{"formula": "Zr2GeC MAX phase", "sg": "P63/mmc", "case": "+2.25% biaxial strain in the (0001) plane", "xc": "DFT-r2SCAN", "lattice parameter along the a axis [Å]": 3.417, "lattice parameter c [Å]": 13.47, "calculated density [g/cc]": 6.510, "average nearest-neighbour interatomic distance [Å]": 2.476, "min. C–1NN distance [Å]": 2.338, "longest center-to-vertex distance in the C coordination polyhedron [Å]": 2.338}
{"formula": "Ta6O", "sg": "#12", "case": "at 6 GPa", "xc": "DFT-r2SCAN", "lattice parameter along the a axis [Å]": 9.327, "b lattice parameter [Å]": 11.18, "lattice parameter c [Å]": 5.071, "calculated density [g/cc]": 16.39, "average nearest-neighbour interatomic distance [Å]": 2.260, "min. O–1NN distance [Å]": 2.174}
{"formula": "Rb2PbTe2", "sg": "#72", "case": "(001)-plane biaxial strain: -0.75%", "xc": "DFT-HSE06", "lattice parameter along the a axis [Å]": 8.417, "b lattice parameter [Å]": 14.60, "lattice parameter c [Å]": 7.709, "calculated density [g/cc]": 4.441, "average nearest-neighbour interatomic distance [Å]": 3.342, "min. Te–1NN distance [Å]": 3.145}
{"formula": "PbMn2Cl6", "sg": "#162", "case": "uniaxial strain ε = +1% along [0001]", "xc": "DFT-PBEsol", "lattice parameter along the a axis [Å]": 6.427, "lattice parameter c [Å]": 6.239, "calculated density [g/cc]": 3.941, "average nearest-neighbour interatomic distance [Å]": 2.538, "min. Mn–1NN distance [Å]": 2.494, "longest center-to-vertex distance in the Mn coordination polyhedron [Å]": 2.494}
{"formula": "Hf3ZrBi2P2", "sg": "#156", "xc": "DFT-r2SCAN", "lattice parameter along the a axis [Å]": 3.846, "lattice parameter c [Å]": 13.39, "calculated density [g/cc]": 10.71, "average nearest-neighbour interatomic distance [Å]": 2.684}
{"formula": "As2TeSeBr2", "sg": "#6", "case": "ordered Pm structure with 62% unlike-atom pairs", "xc": "rVV10", "lattice parameter along the a axis [Å]": 6.344, "b lattice parameter [Å]": 3.969, "lattice parameter c [Å]": 7.155, "calculated density [g/cc]": 4.758, "average nearest-neighbour interatomic distance [Å]": 2.601}
{"formula": "Co2C", "sg": "#58", "case": "uniaxial strain ε = -0.8% along [001]", "xc": "DFT-r2SCAN", "lattice parameter along the a axis [Å]": 4.335, "b lattice parameter [Å]": 4.336, "lattice parameter c [Å]": 2.837, "calculated density [g/cc]": 8.087, "average nearest-neighbour interatomic distance [Å]": 1.882, "min. C–1NN distance [Å]": 1.882, "experiment": "Co2C (Pnnm): a = 4.447, b = 4.371, c = 2.897 Å (X-ray powder diffraction, on the paper's own axes); unstrained Co2C (Pnnm): density 7.76 g/cm³"}
{"formula": "Ti4MoCo", "sg": "#65", "xc": "DFT-r2SCAN", "lattice parameter along the a axis [Å]": 4.351, "b lattice parameter [Å]": 9.592, "lattice parameter c [Å]": 4.362, "calculated density [g/cc]": 6.319, "average nearest-neighbour interatomic distance [Å]": 2.627}
{"formula": "double perovskite Sr2AlTaO6", "sg": "Fm-3m", "xc": "DFT-HSE06", "remark": "doubtful: the result may have an error that comes from the set-up or the analysis", "lattice parameter along the a axis [Å]": 5.504, "experiment": "a = 7.791 Å (double perovskite)"}
{"formula": "C12H11Cl3CoN6", "sg": "#2", "case": "at 2 GPa", "xc": "r²SCAN+D3(BJ)", "lattice parameter along the a axis [Å]": 6.288, "b lattice parameter [Å]": 9.577, "lattice parameter c [Å]": 11.94, "calculated density [g/cc]": 1.949, "average nearest-neighbour interatomic distance [Å]": 1.246, "min. Cl–1NN distance [Å]": 2.008, "experiment": "C12H11Cl3CoN6 (P-1): a = 6.717, b = 9.674, c = 12.513 Å (single crystal, 100 K, single-crystal X-ray diffraction, on the paper's own axes)"}
{"formula": "Cu2HgGeSe3Te", "sg": "#8", "xc": "DFT-r2SCAN", "lattice parameter along the a axis [Å]": 8.354, "b lattice parameter [Å]": 8.327, "lattice parameter c [Å]": 6.981, "calculated density [g/cc]": 6.466, "average nearest-neighbour interatomic distance [Å]": 2.467, "conventional unit cell angle β [degrees]": 126.0}
{"formula": "BaSrNi6", "sg": "R-3m", "case": "at 4 GPa", "xc": "DFT-r2SCAN", "lattice parameter along the a axis [Å]": 4.012, "lattice parameter c [Å]": 30.49, "calculated density [g/cc]": 6.764, "average nearest-neighbour interatomic distance [Å]": 2.451, "min. Sr–1NN distance [Å]": 2.771, "longest center-to-vertex distance in the Sr coordination polyhedron [Å]": 2.771}
{"formula": "Re3S4Se2", "sg": "#156", "xc": "r²SCAN+D3(BJ)", "lattice parameter along the a axis [Å]": 3.291, "lattice parameter c [Å]": 18.76, "calculated density [g/cc]": 7.972, "average nearest-neighbour interatomic distance [Å]": 2.428}
{"formula": "antiperovskite Sc3InN", "case": "at 4.5 GPa", "xc": "DFT-r2SCAN", "lattice parameter along the a axis [Å]": 4.409, "calculated density [g/cc]": 5.110, "average nearest-neighbour interatomic distance [Å]": 2.387, "min. Sc–1NN distance [Å]": 2.204, "longest center-to-vertex distance in the Sc coordination polyhedron [Å]": 2.204, "ΔV/V_0 [%]": -3.629, "experiment": "Sc3InN (Pm-3m) at ambient pressure: a = 4.448 Å (diffraction)"}
{"formula": "C3H12GaN", "sg": "#160", "xc": "rVV10", "remark": "doubtful", "lattice parameter along the a axis [Å]": 9.069, "lattice parameter c [Å]": 6.569, "experiment": "a = 9.297, c = 6.665 Å (150 K, diffraction)"}
{"formula": "PuSb", "sg": "Pm-3m", "xc": "DFT-PBEsol", "lattice parameter along the a axis [Å]": 3.701, "calculated density [g/cc]": 11.98, "average nearest-neighbour interatomic distance [Å]": 3.206, "min. NN distance for Pu [Å]": 3.206, "experiment": "PuSb (fcc, Fm-3m): density 9.86 g/cm³"}
{"formula": "Sb2O3", "sg": "P21/m", "xc": "r²SCAN+D3(BJ)", "lattice parameter along the a axis [Å]": 6.917, "b lattice parameter [Å]": 7.554, "lattice parameter c [Å]": 6.973, "calculated density [g/cc]": 5.545, "average nearest-neighbour interatomic distance [Å]": 1.980, "conventional unit cell angle β [degrees]": 106.6, "experiment": "Sb2O3 (orthorhombic (valentinite), Pccn): density 5.67 g/cm³ (298 K)"}
{"formula": "Pb3STe2", "sg": "#71", "case": "(010)-plane biaxial strain: -1.5%", "xc": "DFT-HSE06", "lattice parameter along the a axis [Å]": 4.390, "b lattice parameter [Å]": 6.392, "lattice parameter c [Å]": 13.24, "calculated density [g/cc]": 8.122, "average nearest-neighbour interatomic distance [Å]": 3.066, "min. Pb–1NN distance [Å]": 2.957}
{"formula": "C22H4F8O2", "sg": "#2", "case": "at 6 GPa", "xc": "r²SCAN+D3(BJ)", "lattice parameter along the a axis [Å]": 4.808, "b lattice parameter [Å]": 4.778, "lattice parameter c [Å]": 13.98, "calculated density [g/cc]": 2.405, "average nearest-neighbour interatomic distance [Å]": 1.273, "min. H–1NN distance [Å]": 1.072, "experiment": "C22H4F8O2 (P-1): a = 4.894, b = 5.627, c = 14.684 Å (single crystal, 296 K, single-crystal X-ray diffraction, on the paper's own axes)"}
{"formula": "RbTiPO5", "sg": "Pna21", "case": "at 2.5 GPa", "xc": "DFT-PBEsol", "lattice parameter along the a axis [Å]": 12.83, "b lattice parameter [Å]": 6.443, "lattice parameter c [Å]": 10.48, "calculated density [g/cc]": 3.746, "average nearest-neighbour interatomic distance [Å]": 1.753, "min. P–1NN distance [Å]": 1.531, "experiment": "RbTiPO5 (KTP type, Pna21) at ambient pressure: density 3.64 g/cm³; RbTiPO5 (Pna21): a = 12.995, b = 6.518, c = 10.582 Å (diffraction, on the paper's own axes)"}
{"formula": "Hf3NbO8", "sg": "Cmmm", "case": "+2% uniaxial strain along [001]", "xc": "DFT-r2SCAN", "lattice parameter along the a axis [Å]": 7.052, "b lattice parameter [Å]": 10.04, "lattice parameter c [Å]": 3.634, "calculated density [g/cc]": 9.758, "average nearest-neighbour interatomic distance [Å]": 2.168, "min. Nb–1NN distance [Å]": 2.160}
{"formula": "Mo3Se2S2Te2", "sg": "Cm", "xc": "r²SCAN+rVV10", "lattice parameter along the a axis [Å]": 13.41, "b lattice parameter [Å]": 3.340, "lattice parameter c [Å]": 10.19, "calculated density [g/cc]": 6.616, "average nearest-neighbour interatomic distance [Å]": 2.505, "conventional unit cell angle β [degrees]": 122.7}
{"formula": "Al2Te3", "sg": "#109", "xc": "DFT-HSE06", "lattice parameter along the a axis [Å]": 7.737, "lattice parameter c [Å]": 11.98, "calculated density [g/cc]": 4.046, "average nearest-neighbour interatomic distance [Å]": 2.601, "experiment": "Al2Te3 (hexagonal): density 4.5 g/cm³ (298 K)"}
{"formula": "Nb4InGaC2", "sg": "P-6m2", "xc": "DFT-r2SCAN", "lattice parameter along the a axis [Å]": 3.159, "lattice parameter c [Å]": 14.00, "calculated density [g/cc]": 7.960, "average nearest-neighbour interatomic distance [Å]": 2.372}
{"formula": "PbHgSe2", "sg": "#38", "case": "at 1 GPa", "xc": "r²SCAN+rVV10", "lattice parameter along the a axis [Å]": 4.331, "b lattice parameter [Å]": 4.003, "lattice parameter c [Å]": 11.83, "calculated density [g/cc]": 9.160, "average nearest-neighbour interatomic distance [Å]": 2.833, "min. Se–1NN distance [Å]": 2.711}
{"formula": "YScO4", "sg": "#8", "case": "(001)-plane biaxial strain: +1%", "xc": "DFT-HSE06", "lattice parameter along the a axis [Å]": 6.758, "b lattice parameter [Å]": 3.579, "lattice parameter c [Å]": 5.889, "calculated density [g/cc]": 4.638, "average nearest-neighbour interatomic distance [Å]": 1.916, "min. O–1NN distance [Å]": 1.447}
{"formula": "CsBiSSe", "sg": "#160", "case": "(0001)-plane biaxial strain: +1.6%", "xc": "DFT-HSE06", "lattice parameter along the a axis [Å]": 4.326, "lattice parameter c [Å]": 24.39, "calculated density [g/cc]": 5.708, "average nearest-neighbour interatomic distance [Å]": 3.063, "min. Cs–1NN distance [Å]": 3.488, "longest center-to-vertex distance in the Cs coordination polyhedron [Å]": 3.622}
{"formula": "C10H4Br4N2", "sg": "#9", "xc": "r²SCAN+D3(BJ)", "lattice parameter along the a axis [Å]": 8.075, "b lattice parameter [Å]": 20.41, "lattice parameter c [Å]": 8.269, "calculated density [g/cc]": 2.580, "average nearest-neighbour interatomic distance [Å]": 1.348, "conventional unit cell angle β [degrees]": 117.0, "experiment": "a = 8.111, b = 20.376, c = 8.266 Å (110 K, X-ray diffraction, on the paper's own axes)"}
{"formula": "Ni3C", "sg": "#182", "xc": "DFT-r2SCAN", "lattice parameter along the a axis [Å]": 4.541, "lattice parameter c [Å]": 4.279, "calculated density [g/cc]": 8.174, "average nearest-neighbour interatomic distance [Å]": 1.872, "min. C–1NN distance [Å]": 1.872, "longest center-to-vertex distance in the C coordination polyhedron [Å]": 1.872, "experiment": "Ni3C (R-3c): density 7.96 g/cm³ (pycnometer)"}
{"formula": "UAu2Si2", "sg": "#129", "xc": "DFT-PBEsol", "remark": "not the ground state", "lattice parameter along the a axis [Å]": 4.323, "lattice parameter c [Å]": 9.754, "calculated density [g/cc]": 12.54, "average nearest-neighbour interatomic distance [Å]": 2.592}
{"formula": "Ga4BAs4Sb", "sg": "#160", "xc": "DFT-r2SCAN", "lattice parameter along the a axis [Å]": 3.966, "lattice parameter c [Å]": 48.81, "calculated density [g/cc]": 5.329, "average nearest-neighbour interatomic distance [Å]": 2.366}
{"formula": "Au3Cu", "sg": "Pmmn", "case": "-0.8% biaxial strain in the (001) plane", "xc": "DFT-r2SCAN", "lattice parameter along the a axis [Å]": 4.654, "b lattice parameter [Å]": 5.548, "lattice parameter c [Å]": 4.982, "calculated density [g/cc]": 16.90, "average nearest-neighbour interatomic distance [Å]": 2.770, "min. Cu–1NN distance [Å]": 2.775}